| compound | space group | case | method | remark | result | experimental value |
|---|---|---|---|---|---|---|
| C2H4 adsorbed on Ir(111) precovered with 3.9 I per nm² | - | 1.03 nm² cell | rev-vdW-DF2 | - | net adsorbate charge (Bader partitioning of the electron density) -0.21 e; ΔWF on adsorption 0.03 eV; maximum harmonic vibrational wavenumber of the adsorbate 3016 cm^-1 | - |
| the aqueous cleavage of the Si-Si bond of SiF2-Si on an edge of a ten-atom cage cut from silicon and capped with H, as on a (100) face (a cluster model of silicon) by OH⁻ | - | 3 further explicit waters, etchant at 1 mol/L, associative path | r²SCAN-D4/SMD//B3LYP-D4 | this method missed its lab check; no saddle was found, so a constrained structure stands in for it | G(TS1) − G(separated reactants) for Si–O bond formation with H transfer at 25 °C 39.0 kJ/mol; ΔG‡ of TS2 (Si–Si scission, 25 °C) measured from the separated reactants -32.5 kJ/mol | - |
| 180° domain boundary on (10-10) in wurtzite Al0.833Mg0.083Zr0.083N | - | the zigzag inversion boundary IDB*, one random arrangement of 216 sites | r²SCAN on r²SCAN+rVV10 geometries | not checked against measurements | domain wall energy 200 mJ/m² | - |
| Al4 Ca1 | I4/mmm | averaged over orientations, single crystal with fully diffuse surfaces | r²SCAN + a Boltzmann size-effect model | not checked against measurements; its bulk resistivity comes from a calculation that missed its lab check | thin-film resistivity at 295 K and 5 nm thickness 51.8 μΩ-cm; thin-film resistivity at 295 K and 10 nm thickness 40.1 μΩ-cm; thin-film resistivity at 295 K and 20 nm thickness 33.9 μΩ-cm; thin-film resistivity at 295 K and 50 nm thickness 30.2 μΩ-cm | - |
| TiS | P-6m2 | - | r2SCAN | - | lattice parameter a 3.266 angstrom; c-axis lattice parameter 3.212 angstrom | a = 3.287, c = 3.21 Å (powder) |
| single Au adatom on clean AlN(10-10) | - | - | transition-state theory on PBEsol with r²SCAN+rVV10's prefactor | the same calculation in r2SCAN+rVV10 missed its lab check on barriers | single-path hopping rate in the most favorable direction at 25 °C 480000 s⁻¹; single-path hopping rate in the most favorable direction at 100 °C 1.2e+07 s⁻¹; single-path hopping rate in the most favorable direction at 250 °C 4.5e+08 s⁻¹; single-path hopping rate in the most favorable direction at 400 °C 3.4e+09 s⁻¹ | - |
| stepped Si(001)-(2×1) with nonrebonded SB steps, H-terminated except at the reaction site | - | reaction SiH3CH3(g) → SiH3* + CH3* (dissociative adsorption) at two neighbouring atoms of a step's edge (bare Si and bare Si), 4.73 nm² cell | transition-state theory on RPBE//r²SCAN+rVV10 | r2SCAN+rVV10 missed its lab check on barriers; a spin crossing wasn't calculated | common logarithm of the barrier-crossing frequency per free site, in s⁻¹, from the gas at 1 Torr and 400 °C -11.7; common logarithm of the barrier-crossing frequency per free site, in s⁻¹, from the gas at 1 Torr and 600 °C -8.6; common logarithm of the barrier-crossing frequency per free site, in s⁻¹, from the gas at 1 Torr and 800 °C -6.6; common logarithm of the barrier-crossing frequency per free site, in s⁻¹, from the gas at 1 Torr and 1000 °C -5.2 | - |
| free-standing (110) slab of monoclinic (P21/c) HfO2 with 8 cation layers | - | with 1 H2O taken up on each face per 38 Å² cell | LDA on r²SCAN+rVV10 geometries | the same calculation in r2SCAN+rVV10 missed its lab check | γ_surf (mean of both faces, relative to the crystal and free H2O at 0 K) 0.8 J m⁻²; adsorption energy per H2O relative to the bare film (negative if favorable) -2.268 eV | - |
| α-AlF3(01-12) at its sixfold-coordinated site | - | ligand transfer F* + SiCl4 → Cl* + SiFCl3, which hands Cl to a top Al atom (originally bonded to 6 F; already with 2 Cl in place of as many F), 1.92 nm² cell | rev-vdW-DF2//r²SCAN+rVV10 | r2SCAN+rVV10 missed its lab check on barriers; the products lie above the transition state; the saddle covers only part of the step | energy barrier from the adsorbed state 0.77 eV; energy of the transition state relative to the isolated reactants 0.27 eV | - |
| amorphous InGaZnO4 cooled from the melt at 270 K/ps | - | Zn atom (bonded to 4 O at 1.96 to 2.02 Å), defect-free, quenched sample 1 | HSE06 on r²SCAN geometries | such values missed their lab check; a learned potential made the glass | ⁶⁷Zn C_Q 19.7 MHz | - |
| Ru1 Si1 | Pm-3m | random vacancies on the Si sublattice, 2.8 per 100 lattice sites, or 6% of the Si sites | PBEsol | - | RMS atomic displacement from lattice sites 0.05 angstrom; largest principal strain against the perfect crystal at equal volume (in any cell, uncertain by up to 2 points) 0.1 % | - |
| thermal ALD of MoSi2 on Si-terminated tetragonal MoSi2(112) from Mo(CO)6, then SiHCl3, then H2 | - | doses: 10 Pa for 2 s then 100 Pa for 10 s then 100 Pa for 10 s, with 5 s purges | a mean-field microkinetic model on r²SCAN+rVV10//rev-vdW-DF2 (worse than guessing on published processes) | this model missed its lab check; the model has no sink for the precursor's carbon, so any that stays limits growth; no growth of MoSi2; that may be false, as this functional puts deposition too far uphill; not yet steady | net Mo atom uptake per ALD cycle at 300 °C 0.00 atoms/nm²; net Si atom uptake per ALD cycle at 300 °C 0.0093 atoms/nm²; net Mo atom uptake per ALD cycle at 400 °C 0.0083 atoms/nm²; net Si atom uptake per ALD cycle at 400 °C 0.017 atoms/nm² | - |
| gas-phase dissociative ionization e⁻ + Fe(CO)3(SMe2) → Fe(CO)3 + Me2S⁺ + 2 e⁻ | - | - | r²SCAN-D4//ωB97X-D3(BJ) | not checked against measurements; a ground state's spin is unsure | thermodynamic threshold energy at 0 K 9.78 eV | - |
| a (001) superlattice of anatase TiO2 and SiO2 | - | 1 and 1 cation planes in turn, stress-free, space group I-4m2, the ideal anatase cell's axes a ≤ b, single domain at 0 K and fixed strain | LDA | the same calculation in r2SCAN+rVV10 missed its lab check | out-of-plane dielectric constant between fields of ±1 MV/cm 11.7; induced polarization P_ind (1 MV/cm, E ⊥ layers) 0.95 μC/cm²; capacitive energy density with an electric field of 1 MV/cm across the layers 0.47 J/cm³ | - |
| bare W(110) | - | reaction Mo(PhEt)2 → C16H19Mo* + H* (by C-H scission; Mo(PhEt)2 = bis(ethylbenzene)molybdenum) at a full inhibitor layer of ethanol (bound by EtOH → C2H5O* + ½ H2; 6.7 per nm²), 1.48 nm² cell, gas at 10 Pa | transition-state theory on rev-vdW-DF2//r²SCAN+rVV10 | not checked against measurements; an unconfirmed saddle; with estimated vibrations | activation energy for reaction out of the adsorbed state from the Arrhenius equation at 250 °C 2.24 eV; log10 of the forward rate constant from the adsorbed state (s⁻¹) at 250 °C -9.9; log10(k_rev/s⁻¹) at 250 °C 4.7; log10 of the reactive sticking coefficient at 250 °C -23.3 | - |
| gas-phase dissociation WOCl4(PMe3) → WOCl3(PMe3) + Cl | - | - | r²SCAN-D4//ωB97X-D3(BJ) | not checked against measurements | BDE at 0 K 2.44 eV | - |
| hydroxylated m-ZrO2(-111) at a bridging OH coverage of 4.5 nm⁻² | - | O atom (in ClMoO2; bonded to Mo, and to Zr of the surface; one of 2 alike) of the adsorbed product of the step O-H* + MoO2Cl2 → O-MoO2Cl* + HCl, coverage 0.75 per nm² | PBEsol ΔSCF on r²SCAN+rVV10 geometries | not checked against measurements; the product may have lower forms | O 1s XPS chemical shift referenced to the O atom bonded to Mo in the free MoO2Cl2 molecule -2.91 eV | - |
| surface reaction CH3NH2_ads → CH3_ads + NH2_ads on C54 TiSi2(111), Si termination | - | - | RPBE//rev-vdW-DF2 | not checked against measurements | ΔrE for separately adsorbed species -0.60 eV | - |
| gas-phase dissociative ionization e⁻ + SnMeCl → SnCl + CH3⁺ + 2 e⁻ | - | - | r²SCAN-D4//ωB97X-D3(BJ) | not checked against measurements | thermodynamic threshold energy at 0 K 12.33 eV | - |
| Al2 Cu1 | I4/mcm | freestanding 0.99-nm-thick (110)-oriented thin film, 9 atomic layers, both faces Al-terminated and cut 1.35 Å above the next Al layer, with 4.9 H atoms/nm² adsorbed in an ordered layer on the top face, 300 K, current along [001] | RPBE on rescaled r²SCAN geometries | not checked against measurements | conductance per unit width in the ballistic limit 8.61 G₀/nm; G_ballistic/A 0.661 ×10¹⁵ S/m²; per-area ballistic conductance ratio (G/A)/(G/A)_bulk 0.585; ratio of electrical conductivity to that of the bulk for a common constant relaxation time 0.367; G_bal/G_bal,clean along the same crystal direction 0.733 | - |
| Ge(100)-(2×1), with one OH and one H on each dimer, and every OH on the same side of the row | - | band of the symmetric C-H stretch of CH3 bonded to N (mixed with the C-H stretch of CH2 bonded to C and N; 3 modes per cell) at the reacting site after the step O-H* + Hf(NEtMe)4 → O-Hf(NEtMe)3* + HNEtMe, 1.3 nm² cell | PBEsol | the product may have lower forms | harmonic freq. (intensity-weighted avg.) 2863 cm^-1 | - |
| vacancy-compensated Er-doped Pca2₁ ZrO2, Er on 6.25% of cation sites and vacancies on 1.56% of O sites | - | (001) film at -2% biaxial strain, one quasi-random Zr30Er2O63 cell | r²SCAN+rVV10 | - | mass density ρ 6.353 g/cm³; effective polar phonon frequency ω_eff 313 cm^-1 | - |
| silicon dangling bond back-bonded to three silicon atoms near the interface of Al2O3 with Si(001) | - | 0.9 Å into the Si from interface 1, the upper (001) face of Si against Al2O3, total charge 0, reaction: Si• + NH3 → Si-NH2 + H | r²SCAN+rVV10 + transition-state theory with a kT/h prefactor | one path at one site in one model; the bonds that change differ from those named; the released atom ends up bonded, not free; not checked against measurements | log₁₀ of the forward reaction rate (s⁻¹) including zero-point energy at 125 °C -5.8; log₁₀ of the forward reaction rate (s⁻¹) including zero-point energy at 400 °C 2.1 | - |
| reaction Ta(N(CH3)2)(NH2)* + H* → Ta(NH2)* + HN(CH3)2* on N-terminated ε-TaN(10-11) | - | - | RPBE//rev-vdW-DF2 | this method puts whole depositions too far uphill | ΔrE for separately adsorbed species 0.87 eV | - |
| the gas-phase dissociative ionization e⁻ + FeCp → Fe⁺ + Cp + 2 e⁻ | - | - | CCSD(T)//ωB97X-D3(BJ) | not checked against measurements; a ground state's spin is unsure | thermodynamic threshold energy at 0 K 10.59 eV | - |
| In-Ga-Zn oxide (amorphous, 4:2:3 metal atomic ratio) | - | H atom (of a hydroxyl; nearest O at 0.981 and 2.03 Å; its O has In at 2.20 Å (which has 5 O), In at 2.23 Å (6 O), Zn at 2.31 Å (3 O)) at interstitial H (charge -1; as a hydroxyl; nearest metals Zn at 2.6 Å, In at 2.6 Å, In at 2.7 Å, Ga at 2.8 Å and Ga at 3.1 Å) | r2SCAN | such values missed their lab check, which had only other elements; a learned potential made the glass; it may ionize in a larger cell; metals trap two of the electrons, and in HSE06 such forms are almost never as stable as charge +1 | ²H quadrupolar coupling constant (C_Q) 0.252 MHz; η (EFG) 0.04 | - |
| vacancy–substitutional complex V_Te–Hf_Mo in a freestanding 2H-MoTe2 sheet | - | - | dielectric-dependent range-separated hybrid r²SCAN | - | equilibrium charge state at midgap -1 e; maximum stable charge state 1 e; lower end of the range of stable charges -2 e | - |
| polar orthorhombic (Pca21) Hf0.5Zr0.5O2 with Lu on 6.25% of the cation sites and compensating vacancies on 1.56% of the O sites | - | (001) film at -2% biaxial strain, one quasi-random Hf15Zr15Lu2O63 cell, single domain, axis 1 the long one and 3 along the polarization as counted from fluorite | LDA | not checked against measurements | stiffness tensor element c44 87 GPa; stiffness tensor element c55 94 GPa; stiffness tensor element c66 137 GPa | - |
| HCl-induced gallium–nitrogen bond cleavage in [Ga(OH)3–NH2]⁻(aq) (a molecular model of GaN under basic conditions) | - | 3 further explicit waters, etchant at 1 mol/L, its parts already together, a path on which the metal first binds the new group | LC-ωPBE-D3(BJ)/SMD//B3LYP-D4 | this method missed its lab check; the change with temperature is unreliable; the metal has fewer neighbors than in many solids, so may react far more easily than its film; the metal may hold too few waters; ωB97M-V's barriers on metals are below measured ones | log10(k_Eyring/s⁻¹) per bond at 80 °C with 1 mol/L pre-associated etchant 7.5 | - |
| polar orthorhombic (Pca21) HfO2 with In on 3.12% of the cation sites and Nb on 3.12% of the cation sites | - | stress-free, one quasi-random Hf30InNbO64 cell, single domain, axis 1 the long one and 3 along the polarization as counted from fluorite | PBEsol | not checked against measurements | stiffness tensor element c11 379 GPa; stiffness tensor element c22 393 GPa; stiffness tensor element c33 384 GPa; stiffness tensor element c23 130 GPa; stiffness tensor element c13 115 GPa; stiffness tensor element c12 149 GPa | - |
| polar orthorhombic (Pca21) Hf0.5Zr0.5O2 | - | (001) film at 0% biaxial strain, one quasi-random Hf16Zr16O64 cell, single domain, axis 1 the long one and 3 along the polarization as counted from fluorite | r²SCAN+rVV10 | not checked against measurements | piezoelectric stress constant e33 -1.52 C/m2; piezoelectric stress constant e31 -1.60 C/m2; piezoelectric stress constant e32 -1.65 C/m2; piezoelectric stress constant e15 -0.24 C/m2; piezoelectric stress constant e24 0.68 C/m2 | - |
| wurtzite ZnO | P63mc | interstitial B, in the lowest form on its migration path | HSE06 | not checked against measurements | defect relaxation volume in charge state +3 at EF = E_VBM 28.0 Å³; ΔV_rel (q = +3, EF = EC) 35.8 Å³ | - |